r²SCANh run on orthorhombic CaSc2S4 (Pnma) finished: volume = 20.7 A^3/atom; vs measured: volume 20.63 Å³/atom (diffraction)
r2SCAN meta-GGA run on rhombohedral CdGeO3 (R32) finished: ΔHf = -1.43 eV per atom
r2SCAN meta-GGA run on CaHf2O2 (R-3m) finished: density = 9.83 g/cm^3, energy relative to competing phases = 88 meV atom⁻¹, E_coh per atom = 6.49 eV per atom, DOS at EF = 0.17 per eV per atom
optB86b-vdW run on triclinic SbNH3Cl5 (P1) finished: calculated minimum direct energy gap = 3.47 eV
r²SCAN0 run on cubic BeCl2 (P-43n) finished: calculated minimum direct energy gap = 9.14 eV, density = 1.70 g/cm^3, energy relative to competing phases = 21 meV atom⁻¹; vs measured: BeCl2 (phase not stated): density 1.9 g/cm³ (298 K)
r²SCAN+U run on Cs3NiO2(O2)2 (P1) finished: largest atomic magnetic moment = 0.80 μ_B, saturation magnetization = 0.15 T, min(E_non-FM) − EFM = 2 meV per magnetic atom
HSE06 hybrid DFT run on trigonal Er2O2Se (P-3m1) (remark: 4f levels left out) finished: calculated minimum direct energy gap = 3.23 eV
r²SCAN+U run on monoclinic FeF4 (C2/c) finished: volume = 14.2 A^3/atom
r2SCAN meta-GGA run on hexagonal RbHg2 (P6/mmm) finished: volume = 35.9 A^3/atom
HSE06 hybrid DFT run on SrGa2P2 (P63/mmc) finished: calculated minimum direct energy gap = 1.15 eV
DFT (PBE) run on monoclinic Ce2Ti7N11 (C2/m) finished: shear modulus G = 141.5 GPa, Young modulus = 351 GPa
r2SCAN meta-GGA run on TcO2·2H2O (C2/c) finished: volume = 7.8 A^3/atom
r2SCAN meta-GGA run on Th2ReOs3 (Amm2) finished: net magnetization = 0.00 Bohr magnetons per atom
r2SCAN meta-GGA run on BaPb3 (Pm-3m) finished: volume = 33.4 A^3/atom
r²SCAN+rVV10 run on orthorhombic CsBa2CrTe5 (Amm2) finished: volume = 35.4 A^3/atom
DFT (PBE) run on tetragonal Ni12P5 (I4/m) finished: net magnetization = 0.00 Bohr magnetons per atom
the learned potential PET-MAD, at its own relaxed structure and not DFT's run on hexagonal TiWP (P-62m) finished: MLIP-optimized volume = 14.36 A^3/atom, MLIP formation energy of the MLIP-relaxed structure = -0.843 eV per atom, distance to the convex hull for the structure optimised solely with a machine-learnt potential = 36 meV atom⁻¹
r2SCAN meta-GGA run on perovskite GdGaO3 finished: bulk modulus B0 = 196 GPa
r²SCAN, from the Fermi surface run on NiGeTe (Pca21) finished: average plasma frequency ωp = 1.71 eV
r2SCAN meta-GGA run on tetragonal FePt2Zn (P4/mmm) finished: density = 15.04 g/cm^3, energy relative to competing phases = 47 meV atom⁻¹, E_coh per atom = 4.81 eV per atom, DOS at EF = 0.72 per eV per atom
r2SCAN meta-GGA run on Ra2Fe2O5 (I4/mmm) finished: density = 7.83 g/cm^3, E_coh per atom = 5.10 eV per atom
r2SCAN meta-GGA run on monoclinic LaLuMgHfO6 (P21) finished: net magnetization = 0.00 Bohr magnetons per atom
r²SCAN+U run on CeGdSc2O6 (P21/m) finished: ΔHf = -3.89 eV per atom
r²SCAN+U run on monoclinic Cu3MnO4 (C2/m) finished: ΔHf = -1.14 eV per atom